According to r2SCAN, cubic Ni1 Sb1 V1 [F-43m, No. 216] has a net spin moment of 0.7 μB/atom.
According to r2SCAN, cubic Co1 In1 Rh1 Zr1 [F-43m, No. 216] has an enthalpy of formation of -0.6 eV/atom.
At the BEEF-vdW against the same mixture relaxed again level, hexagonal B2 Mg5 [P-6m2, No. 187] (compare: mixture) shows an E(compound) − E(competing-phase mixture) in BEEF-vdW of 26 meV per atom.
At the r2SCAN level, orthorhombic Au2 Mo1 O6 Pt1 [Cmmm, No. 65] shows a net spin moment of 0.0 μB/atom.
According to r2SCAN, Cu2ZrO3 [Pnna] has a volume per atom of 12 Å³ per atom.
According to r2SCANh, monoclinic N2 O1 Ti2 [C2/m, No. 12] has a calculated VBM–CBM gap of 1.4 eV.
At the r2SCAN+rVV10 level, hexagonal Al1 Bi2 Nd1 [P6/mmm, No. 191] (remark: 4f moments left out) shows a net spin moment of 0.0 μB/atom.
According to r2SCAN, monoclinic V2O5 (vanadium pentoxide) [Cc, No. 9] has a net spin moment of 0.0 μB/atom.
According to r2SCAN+rVV10, trigonal Bi2 Lu1 V1 [P-3m1, No. 164] has a volumetric mass density of 10.11 g/cm^3, an energy above the lowest-energy combination of other phases of 100 meV per atom, a cohesion energy of 4.04 eV/atom and a D(EF) of 0.45 per eV per atom.
At the r2SCAN+U level, monoclinic Ga1 O5 Sc1 Ti1 [P21/c, No. 14] shows a calculated smallest direct gap of 3.33 eV.
According to r2SCAN, orthorhombic BiCoO3 (bismuth cobaltite) [Pnma, No. 62] has a net spin moment of 0.0 μB/atom.
According to r2SCAN, Sr5VSb4 [C2] (remark: the magnetic order is undecided) has a maximum local magnetic moment of 1.90 μB and a magnetisation μ0M of 0.02 T.
At the LAK level, cubic P6 Si7 Zn3 [I-43m, No. 217] shows a volumetric mass density of 3.04 g/cm^3 and an energy above the lowest-energy combination of other phases of 14 meV per atom.
According to r2SCAN+U, CuNi2O3 [C2/c] has a maximum local magnetic moment of 1.64 μB and a magnetisation μ0M of 0.00 T.
According to r2SCAN, trigonal Hf4 La3 N3 [P-3, No. 147] has a maximum local magnetic moment of 0.13 μB, a magnetisation μ0M of 0.03 T and an absolute spin polarisation at the Fermi level of 3 %.
According to r2SCAN, a monoclinic Li6 Mn2 N2 O1 S1(30-2) slab [Pc, No. 7] (remark: perhaps lowered by a distortion) has a surface energy per unit area of 0.9 J/m².
According to r2SCAN, LaFe4Si2 [P4/nmm] has a net spin moment of 0.7 μB/atom.
According to r2SCAN+U, NiO [Fm-3m] has a volume per atom of 9 Å³ per atom. In experiments on it, the volume is 9.12 Å³/atom (diffraction).
According to r2SCAN+U, KSr2Ti2OsO9 [P-3m1] has a maximum local magnetic moment of 1.23 μB, a magnetisation μ0M of 0.00 T and a magnetic energy difference ΔE = E_other − EFM (lowest-energy other order) of -108 meV per magnetic atom.
According to r2SCAN+DMFT at 600 K with a fixed double counting, paramagnetic, hexagonal Co3 Pt1 Rh4 [P-6m2, No. 187] (double counting: fixed, bands: r2scan, kelvin: 600) has a gap in the paramagnetic DMFT spectral function of 0.0 eV, a largest PM-state long-lived site magnetic moment along one axis calculated with DMFT of 1.00 μB and a largest DMFT instantaneous on-site magnetic moment (z component) of 1.72 μB.
At the r2SCAN+rVV10 level, monoclinic In1 N3 Si1 Sn1 [P21, No. 4] shows a volume per atom of 14 Å³ per atom.
According to r2SCAN+rVV10, cubic As1 Ni1 Sc1 [F-43m, No. 216] has a shear modulus of 78 GPa and a Young's modulus of 194 GPa.
According to r2SCAN+rVV10, trigonal Co1 Te5 Ti2 [P-3m1, No. 164] has a volume per atom of 26 Å³ per atom.
According to r2SCAN, trigonal Al1 Mo2 N5 [P-3, No. 147] has a net spin moment of 0.0 μB/atom.
At the r2SCAN+rVV10 fit to orders, Monte Carlo level, trigonal CrSeBr (chromium selenide bromide) [P-3m1, No. 164] shows a magnetic ordering temperature from energy mapping of 308 K.
At the r2SCAN level, orthorhombic Co1 Ga1 Mn2 [Cmcm, No. 63] shows a bulk modulus B of 118 GPa.
According to r2SCAN, tetragonal Co1 Cr1 Ir1 Pd1 Pt1 Zn3 [P4mm, No. 99] has a net spin moment of 0.3 μB/atom.
At the r2SCAN level, triclinic Cu2 O3 Ru1 [P1, No. 1] shows an enthalpy of formation of -0.8 eV/atom.
According to r2SCAN, hexagonal Sc7 Si3 [P63mc, No. 186] has a volume per atom of 21 Å³ per atom.
At the r2SCAN level, triclinic Co5 La4 Ru1 [P-1, No. 2] shows a maximum local magnetic moment of 1.70 μB, a magnetisation μ0M of 0.00 T, an absolute spin polarisation at the Fermi level of 0.00 % and a magnetic energy difference ΔE = E_other − EFM (lowest-energy other order) of -40 meV per magnetic atom.
At the r2SCAN level, YTiN [P-421m] (remark: the magnetic order is undecided) shows a maximum local magnetic moment of 0.47 μB, a magnetisation μ0M of 0.05 T, an absolute spin polarisation at the Fermi level of 3 % and a magnetic energy difference ΔE = E_other − EFM (lowest-energy other order) of 0.0 meV per magnetic atom.
At the r2SCAN+U level, orthorhombic Fe1 In1 Mg2 Mo2 O8 [Imm2, No. 44] shows a maximum local magnetic moment of 3.78 μB, a magnetisation μ0M of 0.00 T and a magnetic energy difference ΔE = E_other − EFM (lowest-energy other order) of -191.7 meV per magnetic atom.